Computed values

formula, space group, case, theory, remark, result, experiment
epsilon-Ag3Sn, Pmmn, "+2% biaxial strain in the (001) plane, other dimensions held", WC, -, DOS within ~0.2 eV of EF 0.264 states/eV per atom, -
orthorhombic CoB (cobalt boride), "Cmcm, orthorhombic", applied [010]–[100] shear of +1.12%, DFT-r2SCAN, -, DOS within ~0.2 eV of EF 0.322 states/eV per atom; ⟨vF⟩ 3.318 10⁵ m/s; total energy per atom referenced to zero strain 0.497 meV/atom; shear component of the stress tensor 1.881 GPa, -
trigonal HfNb2Te6 (hafnium niobium telluride), "P-31m, trigonal", -, DFT-r2SCAN, -, DOS within ~0.2 eV of EF 0.598 states/eV per atom, -
tetragonal intermetallic Lu2PdAg, "P4/mmm, tetragonal", -, DFT-r2SCAN, doubtful, DOS within ~0.2 eV of EF 0.534 states/eV per atom; ⟨vF⟩ 7.042 10⁵ m/s, -
tetragonal ordered Pt2Ge0.5Si0.5, "P4/mmm, tetragonal", -, PBEsol+SOC, -, DOS within ~0.2 eV of EF 0.283 states/eV per atom, -
rhombohedral AgGePSe, "R3m, rhombohedral", -, HSE12s, -, DOS within ~0.2 eV of EF 0.052 states/eV per atom, -
Ti3SiC, Pm-3m, -, DFT-HSE06, -, DOS within ~0.2 eV of EF 0.644 states/eV per atom; GH 8.24 GPa; VRH Young's modulus 24.36 GPa; elastic stiffness c11 194.3 GPa; elastic stiffness c12 175.4 GPa; elastic stiffness c44 7.51 GPa, -
monoclinic La4Ga4SeS, "C2/m, monoclinic", -, DFT-PBEsol, -, DOS within ~0.2 eV of EF 0.343 states/eV per atom; GH 51.77 GPa; VRH Young's modulus 126.4 GPa; Voigt-Reuss-Hill Poisson ratio ν_VRH 0.221; longitudinal sound speed in the polycrystalline material 4.723 km s⁻¹; polycrystalline shear wave velocity 2.826 km s⁻¹, -
orthorhombic intermetallic CaLaCu, "Cmcm, orthorhombic", -, DFT-r2SCAN, -, DOS within ~0.2 eV of EF 0.936 states/eV per atom, -
orthorhombic Sc3P2Se, "Immm, orthorhombic", lattice fixed to that of Sc3As2Se, r²SCAN+SOC, -, DOS within ~0.2 eV of EF 0.320 states/eV per atom, -
tetragonal intermetallic NiCu3Al4, "P4/mmm, tetragonal", -, SOGGA, -, DOS within ~0.2 eV of EF 0.235 states/eV per atom, -
NbRu2Ni, P4/mmm, -, HSE03, -, DOS within ~0.2 eV of EF 0.590 states/eV per atom; ⟨vF⟩ 5.775 10⁵ m/s, -
trigonal intermetallic Mg4Bi, "P-3m1, trigonal", -, DFT-PBEsol, doubtful, DOS within ~0.2 eV of EF 0.469 states/eV per atom, -
hexagonal Mg4IrPtSi2 (magnesium iridium platinum silicide), "P-6m2, hexagonal", -, DFT-r2SCAN, -, DOS within ~0.2 eV of EF 0.150 states/eV per atom, -
hexagonal V2ZnN (vanadium zinc nitride), "P63/mmc, hexagonal", lattice fixed to that of Ti2ZnN, DFT-r2SCAN, -, DOS within ~0.2 eV of EF 0.663 states/eV per atom, -
tetragonal In, "I4/mmm, tetragonal", under uniaxial strain of +1.6% in the [110] direction, DFT-PBEsol, -, "DOS within ~0.2 eV of EF 0.420 states/eV per atom; ⟨vF⟩ 15.79 10⁵ m/s; isotropically averaged Drude plasma energy 10.46 eV; directionally averaged resistivity–mean free path product 7.402 10⁻¹⁶ Ω m²; total energy per atom referenced to zero strain 1.016 meV/atom; σ (uniaxial, tension positive) 0.563 GPa", unstrained In (I4/mmm): plasma energy 10.9 eV (unrestricted Drude plus two-Lorentz fit)